Simulation summary

monoclinic FeCr2Te4 (C2/m, no. 12) by r2SCAN -> shear modulus of elasticity 28 GPa, modulus of elasticity in tension 71 GPa
Ag4TeS5 (I4/m), neutral S vacancy by r2SCAN+rVV10 -> ΔM_tot per vacancy 0.00 μB
triclinic Ti7Ta8PtC16 (P-1, no. 2) by r2SCAN -> shear modulus of elasticity 201 GPa, modulus of elasticity in tension 490 GPa
Ba24Sc23O56(AsO4) (Pm) by HSE06 -> computed energy band gap 3.28 eV
tetragonal Pt8Te (I4/mmm, no. 139) by r2SCAN -> shear modulus of elasticity 46 GPa, modulus of elasticity in tension 129 GPa
monoclinic tricalcium tungstate (P21/c, no. 14) by r2SCAN -> stabilisation energy of the self-trapped hole relative to the delocalised hole 0.906 eV, depth of the hole polaron level 2.28 eV
MgTa2N3 (P63/mcm), (11-20) surface by r2SCAN -> work function φ 3.46 eV
CaBiS2I (C2/m) by HSE06 -> computed energy band gap 2.34 eV
antiperovskite Ni3InN, (310) face, spin-paired calculation by r2SCAN -> surface energy 1.41 J/m^2
orthorhombic Ti2Nb3C5 (Immm, no. 71) by r2SCAN -> volume 10.8 Å³/atom
orthorhombic HfWRe (Imma, no. 74), (121) face by r2SCAN -> surface energy 3.19 J/m^2
scheelite thorium orthogermanate, (001) face by band alignment in G0W0 (on r2SCAN's bands) -> IP (G0W0) 8.68 eV, EA (G0W0, most stable surface) 1.53 eV
orthorhombic YTa3N6 (Pnma, no. 62) by LDA -> magnetic moment 0.00 μB per atom
hexagonal Ba4Al5 (P63/mmc, no. 194), (0001) face by r2SCAN -> H2 adsorption energy ΔE_ads in the molecular state from r2SCAN -0.08 eV
tetragonal ZrTi3Ge2 (I4mm, no. 107), (001) face by the study of adsorption in BEEF-vdW (on RPBE's structures) -> σ(E_ads) of OH from the BEEF-vdW ensemble 0.25 eV, Bayesian error estimate σ for the adsorption energy of chlorine (BEEF-vdW) 0.30 eV, BEEF-vdW ensemble uncertainty in the adsorption energy difference between Cl and OH 0.14 eV
cubic ZrAuIn (F-43m, no. 216) by the study of doping limits (r2SCAN+rVV10, against HSE06's band edges) -> n-type Fermi-level limit below EC -0.76 eV, p-type pinning energy relative to the VBM -0.23 eV, doping limit (lesser of n-type and p-type) -0.76 eV
monoclinic K2Ag4In3 (C2/m, no. 12) by r2SCAN -> theoretical density 5.37 g/cc, energy above the convex hull of competing phases 123 meV atom⁻¹, E_coh 2.29 eV atom⁻¹, DOS(EF) 0.38 per eV per atom
monoclinic Mg2Te3O8 (C2/c, no. 15), (110) face by r2SCAN (remark: about 0.3 eV less on a face of like energy) -> electron affinity χ from a semilocal functional 2.51 eV, semilocal ionisation potential IP = E_vac − EV 6.44 eV
orthorhombic barium copper tin selenide (Ama2, no. 40) by r2SCAN+rVV10 -> theoretical density 5.55 g/cc, energy above the convex hull of competing phases 4 meV atom⁻¹, E_coh 3.95 eV atom⁻¹; vs experiment: density = 5.555 g/cm³ (orthorhombic, X-ray density)
alpha-cobalt(II) metavanadate (C2/m, no. 12) by r2SCAN (remark: the magnetic order is undecided) -> magnetic moment 0.00 μB per atom; vs experiment: saturation moment per atom = 0.5 μB (powder, in a saturating field, 2 K, SQUID-VSM)
orthorhombic PbTeSe3 (Pnma, no. 62) by r2SCANh -> computed energy band gap 0.84 eV
monoclinic FeB2O4 (C2/c, no. 15) by r2SCAN -> magnetic moment 0.00 μB per atom
triclinic K3GeO3(NH2) (P-1, no. 2) by r2SCAN -> computed energy band gap 3.97 eV
Ca2LaGeN (P4/mmm) by r2SCAN+rVV10 -> volume 22.9 Å³/atom
monoclinic Ti4CO5 (C2/m, no. 12), (100) face by r2SCAN -> work function φ 3.35 eV
CrSeCl (Pmmn) by r2SCAN+rVV10 -> shear modulus of elasticity 26 GPa, modulus of elasticity in tension 63 GPa
tetragonal Hf2NbIn (P4/mmm, no. 123) by r2SCAN -> volume 20.9 Å³/atom
monoclinic Sc5Se2 (C2/c, no. 15) by r2SCAN -> E_surf for the lowest-energy termination of the most easily formed face 0.76 J/m^2, work function of the most stable termination of the lowest-energy surface 2.80 eV
tetragonal Y2CoAl8 (P4/mmm, no. 123) by r2SCAN, from the Fermi surface -> mean plasma energy ħω_p 4.50 eV
rhombohedral SrCu2Ga (R-3m, no. 166), (10-14) face by r2SCAN -> work function φ 3.17 eV
Y6Bi17NiO36 (P1) by r2SCAN -> theoretical density 7.66 g/cc, energy above the convex hull of competing phases 92 meV atom⁻¹, E_coh 4.69 eV atom⁻¹
tetragonal ZrMoN (P4/nmm, no. 129), interstitial He atom (He_{i}) by r2SCAN -> He binding energy (one added atom) -3.99 eV, V(host + one He atom) − V(host) 5.0 Å3, difference in total cell magnetic moment (with minus without one interstitial He atom) 0.00 μB